[r2SCAN+rVV10] L12 CrPd3: magnetization M = 0.00 μ_B/atom
[AM05] SrAuSb (P-6m2): V/N = 28.0 Å³/atom; vs experiment: SrAuSb (P63/mmc): volume = 27.40 Å³/atom (diffraction)
[DFT-LDA] tetragonal Al2CdZn2 (I4/mmm), lattice fixed to that of Zn2InAl2: DOS near EF (about ±0.2 eV) = 0.398 states/eV per atom
[DFT (PBEsol)] tetragonal Bi2Pd: DOS near EF (about ±0.2 eV) = 0.423 states/eV per atom, mean Fermi speed = 8.634 10⁵ m/s, arithmetic mean of the Voigt and Reuss shear moduli = 19.36 GPa, Hill Young's modulus EH = 52.97 GPa, single-crystal elastic constant C11 = 105.5 GPa, single-crystal elastic constant C12 = 64.15 GPa
[DFT (PBEsol)] Mg2Si (Fm-3m), +3% biaxial strain in the (110) plane, other dimensions held: energy difference ΔE with respect to the unstrained lattice = 15.70 meV/atom, direction-averaged in-plane stress σip (positive for tension) = 3.710 GPa
[BLYP] rhombohedral CuPdSrZn (R3m): DOS near EF (about ±0.2 eV) = 0.424 states/eV per atom, mean Fermi speed = 6.731 10⁵ m/s
[r2SCAN meta-GGA] orthorhombic GeMg2O4 (Imma): ρ = 4.258 g/cm³, ⟨dNN⟩ = 1.921 Å, lattice parameter a = 5.871 Å, b = 5.891 Å, unit-cell edge length c = 8.355 Å, average Ge-site bond length (6 nearest neighbors) = 1.926 Å; vs experiment: GeMg2O4 (olivine, Pnma): density = 4.029 g/cm³ (single crystal, 298 K)
[r2SCAN meta-GGA] Mg2CdNi3Zn2 (Immm) (remark: without LO-TO splitting): maximum zone-center phonon frequency (no LO-TO splitting) = 310 1/cm
[r2SCAN meta-GGA] orthorhombic Bi4CaK2Rb2Sr3 (Fmm2) (remark: doubtful): ⟨ε∞⟩ = 6.111, directionally averaged long-wavelength refractive index = 2.472
[HSE06 hybrid DFT] trigonal As3Ga2In2P (P3m1), uniaxially strained by +3.6% along [0001], zero transverse strain: calculated band gap = 0.25 eV
[HSE06+BSE] trigonal I6InPbSc (P312): Eb^exc of the direct-exciton ground state = 0.469 eV, energy of the first bright exciton = 2.587 eV
[DFT (PBEsol)] rhombohedral NaO6Pb2Ru (R3): DOS near EF (about ±0.2 eV) = 0.320 states/eV per atom, electron spin polarization in an energy window around EF = 38.95 %, arithmetic mean of the Voigt and Reuss shear moduli = 31.13 GPa, Hill Young's modulus EH = 81.44 GPa, single-crystal elastic constant C11 = 145.9 GPa, single-crystal elastic constant C12 = 75.28 GPa
[SevenNet-0+D3(BJ) (machine-learned potential)] K2Al2Se3Te (C2): V/N = 29.1 Å³/atom
[evGW0@PBEsol] cubic AuBeLiZr (F-43m): calculated lowest direct band-gap energy E_dir = 1.415 eV
[SevenNet-0 (machine-learned potential)] cubic RhTeY (F-43m) (remark: without LO-TO splitting): maximum zone-center phonon frequency (no LO-TO splitting) = 156 1/cm
[MACE-MPA-0+D3(BJ) (machine-learned potential)] rhombohedral COS (R3m), pressurized to 4.5 GPa (remark: without LO-TO splitting): maximum zone-center phonon frequency (no LO-TO splitting) = 2018 1/cm; vs experiment: COS (R3m): highest zone-centre phonon = 2004 cm⁻¹ (film, 65 K, infrared transmission at normal incidence)
[HSE06 hybrid DFT] rhombohedral NbO2Sr (R-3m): enthalpy of formation = -1.93 eV atom⁻¹
[HSE06 hybrid DFT] tetragonal AlMg2Y3 (P4/mmm) (remark: doubtful: it includes the strain energy of another functional's geometry): enthalpy of formation = -0.27 eV atom⁻¹
[r2SCAN meta-GGA] tetragonal AuCu3Zn4 (P4/mmm): lowest optical phonon frequency at Γ (imaginary shown as negative) = 78.30 1/cm
[HSE06 hybrid DFT] tetragonal PbSe (I4/mmm) (remark: doubtful: it includes the strain energy of another functional's geometry): enthalpy of formation = -0.61 eV atom⁻¹; vs experiment: PbSe (Fm-3m): formation enthalpy = -23.9 kcal/mol, or -0.518 eV/atom (298 K)
[r2SCAN meta-GGA] BaFe2PAs (I4mm), +1.5% uniaxial strain along [100]: V/N = 18.7 Å³/atom
[MACE-MPA-0 (machine-learned potential)] Cd2HfO4 (Cmmm): max. Γ phonon freq. (computed cell) = 662.9 1/cm
[r2SCAN meta-GGA] Cs2AgCl7 (I4/mmm), +1.6% uniaxial strain along [001]: V/N = 31.6 Å³/atom
[PET-OMAD-S (machine-learned potential)] YZn2Ge (P4/mmm), +1.6% biaxial strain in the (001) plane (remark: without LO-TO splitting): maximum zone-center phonon frequency (no LO-TO splitting) = 216 1/cm
[r2SCAN meta-GGA] trigonal HfO6Ti2 (P-31m): ρ = 6.236 g/cm³, ⟨dNN⟩ = 1.971 Å, lattice parameter a = 5.011 Å, unit-cell edge length c = 4.534 Å, average Ti-site bond length (6 nearest neighbors) = 1.955 Å
[r2SCAN+D3(BJ)] orthorhombic BrH3Si (Cmc21), pressurized to 2 GPa: lowest optical phonon frequency at Γ (imaginary shown as negative) = 49.65 1/cm
[optB88-vdW] trigonal Cd5S4Te (P3m1) (remark: doubtful: it includes the strain energy of another functional's geometry): enthalpy of formation = -0.64 eV atom⁻¹
[HSE06 hybrid DFT] monoclinic La2MgO6Ti (C2/m): enthalpy of formation = -3.45 eV atom⁻¹
[MACE-MPA-0 (machine-learned potential)] orthorhombic Ba2S4Sn (Ama2): Debye temperature ΘD from the average sound velocity = 185.7 K
[DFT (PBEsol)] trigonal BrCaO6Tl (P312): V/N = 13.4 Å³/atom
[HSE06 hybrid DFT] orthorhombic MgPb2SSe2 (Cmc21): calculated lowest direct band-gap energy E_dir = 1.879 eV
[OFR2] NbIr3 (Pm-3m), +3% uniaxial strain along [111], other dimensions held: DOS near EF (about ±0.2 eV) = 0.402 states/eV per atom, mean Fermi speed = 5.998 10⁵ m/s, energy difference ΔE with respect to the unstrained lattice = 25.88 meV/atom, tension-positive uniaxial stress = 18.41 GPa